## Sb4SSe2Te3, Bi substituting for Se (6-fold site) in a sheet, 1 in 4
DFT (r2SCAN) results
unit-cell parameter a: 4.165 Å
lattice constant b: 7.319 Å
z_max − z_min of the atomic positions: 7.608 Å
⟨d⟩ from the doped site to its 6 NNs: 3.161 Å
per-atom area change ΔA/A0: 1.879 %

## WMoO6, 2D form
DFT (PBEsol) results
unit-cell parameter a: 3.726 Å
lattice constant b: 3.750 Å
z_max − z_min of the atomic positions: 6.327 Å

## SrCo2As2 (I4/mmm, no. 139)
DFT (PBEsol) results
unit-cell parameter a: 3.909 Å
c: 11.43 Å
crystallographic density Dx: 6.757 g/cm3
mean distance to the closest neighbouring atom: 2.483 Å
min. internuclear distance: 2.299 Å
expt.: a = 3.935, c = 11.83 Å

## germanium (Ge) (P-3m1, no. 164), Sn_Ge, substitution level 1/36
DFT (PBEsol) results
unit-cell parameter a: 4.033 Å
c: 6.628 Å
⟨d⟩ from the doped site to its 4 NNs: 2.599 Å
atomic volume change ΔΩ/Ω0: 1.177 %

## 2H-stannic sulfide, P_S, biaxial ε∥ = +1.6% on (0001), doping level 1/18
PBE+D3(BJ) results
unit-cell parameter a: 3.728 Å
c: 5.514 Å
⟨d⟩ from the doped site to its 3 NNs: 2.606 Å
atomic volume change ΔΩ/Ω0: -3.535 %

## elemental silicon-I
DFT (PBEsol) results
unit-cell parameter a: 5.436 Å
crystallographic density Dx: 2.323 g/cm3
mean distance to the closest neighbouring atom: 2.354 Å
average bond length from Si to its 4 closest atoms: 2.354 Å
expt.: a = 5.43 Å (face-centred cubic), density 2.33 g/cm³ (cubic, 298 K)

## Fe4Co (I4/mmm, no. 139)
DFT (PBEsol) results
unit-cell parameter a: 2.801 Å
c: 14.09 Å
crystallographic density Dx: 8.479 g/cm3
mean distance to the closest neighbouring atom: 2.424 Å
min. internuclear distance: 2.423 Å

## Nb2WCN2 (P3m1, no. 156), P_C, substitution level 1/4
DFT (PBE) results
unit-cell parameter a: 2.982 Å
c: 8.747 Å
⟨d⟩ from the doped site to its 6 NNs: 2.343 Å
atomic volume change ΔΩ/Ω0: 3.443 %

## Mg3ZnO4 (Pmmm, no. 47), In_Mg (site 1 of 2), dopant: In, 16.7%
DFT (PBEsol) results
unit-cell parameter a: 3.076 Å
lattice constant b: 4.348 Å
c: 6.131 Å
⟨d⟩ from the doped site to its 6 NNs: 2.252 Å
atomic volume change ΔΩ/Ω0: 8.523 %

## Mn3Ir2Al3 (P-6m2)
DFT (PBE) results
unit-cell parameter a: 4.250 Å
c: 7.803 Å

## Ge5Si9 (P1, no. 1)
DFT (PBE) results
unit-cell parameter a: 3.945 Å
lattice constant b: 6.821 Å
c: 11.81 Å

## 1T-hafnium(IV) selenide (P-3m1, no. 164)
PBE+D3(BJ) results
unit-cell parameter a: 3.714 Å
c: 6.082 Å
expt.: a = 3.745, c = 6.16 Å (hexagonal)

## Mg3Cu2As2Te (P4/mmm, no. 123)
DFT (PBEsol) results
unit-cell parameter a: 3.997 Å
c: 9.366 Å

## Na2ClBr (R-3m, no. 166)
DFT (PBE) results
unit-cell parameter a: 4.142 Å
c: 20.31 Å

## WC-type NbN (P-6m2), C substituting for N, under -0.5% of biaxial strain in the (0001) plane, 5.56% C
DFT (PBE) results
unit-cell parameter a: 2.945 Å
c: 2.887 Å
⟨d⟩ from the doped site to its 6 NNs: 2.229 Å
atomic volume change ΔΩ/Ω0: -0.051 %

## PdZnAl4 (I422), Ga substituting for Zn, 1 in 4
DFT (PBE) results
unit-cell parameter a: 6.224 Å
c: 5.069 Å
⟨d⟩ from the doped site to its 10 NNs: 2.676 Å
atomic volume change ΔΩ/Ω0: 0.526 %